Relaxed structures from a DFT study of interstitial Si in ZnTe (F-43m)

They can include metastable forms and reference structures, such as a clean host or a free molecule. Learned potentials proposed many of the starting structures, and made any amorphous part.

A periodic cell (SiTe27Zn27), relaxed in r2SCAN+rVV10 with forces of up to 0.21 eV/Å left:
55
Lattice="9.1221 0 -9.1221 0 9.1221 -9.1221 9.1221 9.1221 0" pbc="T T T"
Zn 12.214 12.172 -18.186
Te 10.611 10.694 -16.705
Te 13.749 13.713 -16.702
Te 16.793 16.701 -16.728
Zn 12.189 9.229 -15.207
Zn 12.026 15.043 -14.973
Te 17.2 13.598 -13.822
Te 10.728 7.662 -13.676
Te 7.527 10.569 -13.677
Te 13.688 10.768 -13.673
Te 13.683 16.804 -13.668
Te 10.223 13.629 -13.607
Si 13.723 13.943 -13.546
Zn 15.485 15.039 -12.376
Zn 9.096 9.091 -12.174
Zn 15.183 9.21 -12.158
Zn 11.96 12.242 -12.166
Zn 12.125 18.206 -12.096
Te 7.587 7.514 -10.697
Te 16.745 10.7 -10.672
Te 10.544 16.708 -10.653
Te 10.721 4.573 -10.598
Te 13.71 7.63 -10.64
Te 4.54 10.61 -10.617
Te 10.604 10.573 -10.626
Te 7.517 13.629 -10.595
Te 13.563 13.718 -10.624
Zn 6.092 9.079 -9.159
Zn 15.145 12.165 -9.186
Zn 9.112 0.057 -9.123
Zn 2.977 6.146 -9.119
Zn 9.129 6.08 -9.117
Zn 15.22 6.118 -9.117
Zn 12.134 9.068 -9.089
Zn 9.117 12.143 -9.123
Te 7.51 4.576 -7.662
Te 10.727 13.622 -7.661
Te 4.522 7.637 -7.611
Te 7.624 10.575 -7.623
Te 13.691 10.606 -7.638
Te 10.674 7.498 -7.539
Zn 0.252 6.144 -6.182
Zn 15.228 9.086 -6.151
Zn 3.085 3.01 -6.08
Zn 8.923 2.995 -6.127
Zn 6.034 6.106 -6.1
Zn 9.152 9.082 -6.091
Zn 6.264 12.243 -6.071
Te 4.56 4.556 -4.562
Te 7.512 7.659 -4.585
Te 10.718 10.556 -4.583
Zn 0.207 2.979 -3.009
Zn 6.038 3.01 -3.041
Zn 3.08 6.104 -3.031
Zn 8.881 6.13 -2.979

A periodic cell (SiTe27Zn27), relaxed in r2SCAN+rVV10 with forces of up to 0.17 eV/Å left:
55
Lattice="9.1221 0 -9.1221 0 9.1221 -9.1221 9.1221 9.1221 0" pbc="T T T"
Te 13.687 13.635 -16.76
Te 10.655 10.752 -16.618
Te 16.659 16.738 -16.616
Zn 12.33 15.282 -15.22
Zn 6.184 9.222 -15.144
Zn 9.21 12.34 -15.048
Te 13.688 10.599 -13.76
Te 16.795 13.646 -13.793
Te 10.662 7.567 -13.721
Te 13.913 16.727 -13.728
Te 7.694 10.71 -13.628
Te 10.815 13.872 -13.489
Zn 6.209 6.006 -12.195
Zn 9.186 9.112 -12.169
Zn 12.297 12.126 -12.118
Si 11.61 16.066 -11.568
Te 16.75 10.672 -10.754
Te 10.672 4.562 -10.666
Te 7.659 7.576 -10.665
Te 13.727 7.578 -10.652
Te 4.406 10.483 -10.723
Te 7.471 13.536 -10.67
Te 10.709 10.622 -10.65
Te 13.982 13.472 -10.647
Te 9.742 16.414 -9.908
Zn 12.275 15.029 -9.412
Zn 6.038 9.072 -9.204
Zn 9.134 12.142 -9.158
Zn 9.182 6.098 -9.12
Zn 12.236 9.123 -9.123
Zn 6.111 15.187 -9.105
Zn 6.258 2.936 -9.037
Zn 8.887 0.356 -8.904
Te 4.492 7.514 -7.74
Te 7.572 10.588 -7.697
Te 10.737 13.613 -7.696
Te 7.681 4.582 -7.562
Te 10.714 7.594 -7.597
Te 13.757 10.616 -7.587
Zn 3.047 9.06 -6.151
Zn 9.115 9.123 -6.161
Zn 9.21 15.174 -6.186
Zn 6.031 6.08 -6.146
Zn 6.109 12.13 -6.136
Zn 12.192 12.151 -6.143
Te 10.606 10.672 -4.677
Te 4.562 4.531 -4.593
Te 7.566 7.61 -4.638
Zn 12.027 9.062 -3.295
Zn 0.055 3.088 -3.097
Zn 3.079 6.085 -3.068
Zn 6.074 9.117 -3.073
Zn 5.952 2.925 -3.043
Zn 8.9 6.111 -3
Zn 3.046 3.007 -0.048
